Calculated properties

compound & symmetry & case & method & remark & theoretical band-gap energy [eV] & experiment \\
\hline
MgYCuAsP & Cm & - & HSE06 & - & 0.74 & - \\
hexagonal La2O3 & P-3m1 & -1.5% uniaxial strain along [11-20] & r2SCAN+D3(BJ)-ATM & - & 4.19 & unstrained La2O3 (hexagonal, P-3m1): band gap 5.8 eV \\
BiAgSr & P6₃mc, no. 186 & - & PBEsol+SOC & - & 0.00 & - \\
HfSi₄C₃Ge₂ & Cm, no. 8 & - & HLE17 & - & 0.00 & - \\
cubic FeSrO₃ & - & +4.5% uniaxial strain along [001] & PBEsol+DMFT & - & 0.00 & FeSrO3 (Pm-3m): band gap 0.0 eV (film, ellipsometry) \\
ZrNi2Cd3 & P6/mmm & - & HSE06 & - & 0.00 & - \\
cubic CdTe & - & - & DD-RSH-CAM & - & 1.56 & band gap 1.56 eV (zincblende, 300 K) \\
MgPd₂Zr & P6₃/mmc, no. 194 & - & LDA & - & 0.00 & - \\
Al₃TaW₂ & Cmmm, no. 65 & - & WC & - & 0.00 & - \\
ordered GaAs₀.₂₅Sb₀.₇₅ & Pmm2, no. 25 & - & r2SCAN50 & doubtful & 2.78 & GaAs0.25Sb0.75 (alloy, F-43m): band gap 0.68 eV (polycrystal, 300 K, optical) \\
NiPtSi & P3m1, no. 156 & +2.4% uniaxial strain along [1-100] & HSEsol & - & 0.00 & unstrained NiPtSi (P-62m): band gap 0 eV (metallic, no gap) \\
GaGd₃O₆ & R3, no. 146 & - & HSE06 & - & 5.39 & - \\
Li2MgHgF6 & R3 & +1% uniaxial strain along [0001] & M06-2X & - & 8.57 & - \\
Ga₄PN₃ & R3m, no. 160 & - & HSE06 & - & 0.00 & - \\
KMg₄SbBi₂ & P4/mmm, no. 123 & - & HSE06 & - & 1.17 & - \\
CuHfSc₂ & P4/mmm, no. 123 & +0.5% uniaxial strain along [001] & HSE06 & - & 0.00 & - \\
AlCuRuMo₅ & Pmm2, no. 25 & - & HISS & - & 0.00 & - \\
SnSi5 & I-4m2 & - & HISS & - & 1.08 & - \\
MoCu₂Br₆ & R3̄, no. 148 & +2.4% biaxial strain in the (0001) plane, other dimensions held & optB86b-vdW & - & 0.00 & - \\
ordered Hf₀.₂₅Ti₀.₇₅O₂ & P2/m, no. 10 & - & HSE06 & - & 3.56 & - \\
La2AgNiSb2 & P-6m2 & - & HISS+SOC & - & 0.00 & - \\
AgNbHf & P4/nmm, no. 129 & - & PBEsol & - & 0.00 & - \\
TlAl₂Ir₃Mn₃Ta₃ & Imm2, no. 44 & - & HSE06 & - & 1.02 & - \\
Hg₂ZnAu₆Pt₃ & Cmm2, no. 35 & +2% biaxial strain in the (100) plane, other dimensions held & HSEsol & - & 0.00 & - \\